{"compound": "Se10 Sn2 Ti1 Zr2", "space_group": "P3m1", "method": "r2SCAN+rVV10", "heat of formation [eV/atom]": -1.05}
{"compound": "Ba2 Pb1 Ru1 S6", "space_group": "P4/mmm", "system": "3 GPa", "method": "r²SCAN", "remark": "doubtful", "spin polarization P close to the Fermi level [%]": -53.15}
{"compound": "BeZnHgSe3", "space_group": "Cm", "method": "GGA-PBEsol", "heat of formation [eV/atom]": -0.52}
{"compound": "Co3 Rh5", "space_group": "P4/mmm", "method": "MACE-MPA-0 (machine-learned potential)", "lowest zone-centre optic mode frequency (negative when imaginary) [cm^-1]": 77.32}
{"compound": "CO2", "space_group": "Pbcn", "method": "vdW-DF3-opt2", "remark": "without LO-TO splitting", "maximum zone-center phonon frequency (no LO-TO splitting) [cm^-1]": 2344, "observed": "CO2 (alpha-CO2 (cubic), Pa-3): highest zone-centre phonon 2344 cm⁻¹ (film, 65 K, infrared transmission spectroscopy)"}
{"compound": "Ti6Sn2As", "space_group": "P-62m", "method": "GGA-PBEsol", "heat of formation [eV/atom]": -0.59}
{"compound": "MoPd8", "space_group": "I4/mmm", "system": "+1.5% biaxial strain in the (001) plane, other dimensions held", "method": "r²SCAN", "average nearest-neighbor distance [Å]": 2.728, "distance from molybdenum to the closest atom in its first coordination shell [Å]": 2.739, "longest Mo bond length in the first coordination shell [Å]": 2.748}
{"compound": "Ni2 Si2 U1", "space_group": "P4/nmm", "method": "GGA-PBEsol", "heat of formation [eV/atom]": -0.61}
{"compound": "C8H9N3O2S2", "space_group": "P-1", "method": "r2SCAN+D3(BJ)", "a-axis length [Å]": 7.230, "b [Å]": 8.093, "length of lattice vector c [Å]": 8.383, "volumetric mass density [g/cc]": 1.686, "average nearest-neighbor distance [Å]": 1.221, "observed": "a = 7.377, b = 8.17, c = 8.548 Å (single crystal, 293 K, single-crystal X-ray diffraction, on the paper's own axes)"}
{"compound": "F2 Mn1 S6", "space_group": "C2/m", "system": "(001)-layered antiferromagnetic order", "method": "HSE", "largest on-site spin moment [Bohr magnetons]": 4.258}
{"compound": "Ca1 Lu2 O6 Zr1", "space_group": "R3", "method": "HSE", "volume per atom [Å^3/atom]": 13.7}
{"compound": "Ba1 Bi1 Hg1 Na1", "space_group": "F-43m", "system": "+1.5% (111) biaxial strain, out-of-plane dimension fixed", "method": "r²SCAN", "ΔE vs. the undeformed cell [meV per atom]": 2.305, "avg. in-plane stress (+ = tension) [GPa]": 0.817}
{"compound": "S2 Se4 Sn1 Zr2", "space_group": "P3m1", "method": "mBEEF", "remark": "doubtful: it includes the strain energy of another functional's geometry", "heat of formation [eV/atom]": -1.15}
{"compound": "C2 Si1 Ti1", "space_group": "P63mc", "system": "shear strain of +1.2% between the [0001] and [11-20] directions", "method": "GGA-PBEsol", "average nearest-neighbor distance [Å]": 1.913, "distance from titanium to the closest atom in its first coordination shell [Å]": 1.965, "longest Ti bond length in the first coordination shell [Å]": 2.103}
{"compound": "BiO2", "space_group": "C2/c", "system": "+3% biaxial strain in the (001) plane", "method": "r²SCAN", "a-axis length [Å]": 12.79, "b [Å]": 5.337, "length of lattice vector c [Å]": 5.486, "volumetric mass density [g/cc]": 9.050, "average nearest-neighbor distance [Å]": 2.128, "distance from bismuth to the closest atom in its first coordination shell [Å]": 2.107, "observed": "BiO2 (C2/c): a = 12.367, b = 5.118, c = 5.567 Å (powder diffraction, on the paper's own axes)"}
{"compound": "Sc3 Se2 Si1", "space_group": "C2/c", "method": "MACE-MPA-0 (machine-learned potential)", "heat of formation [eV/atom]": -1.37}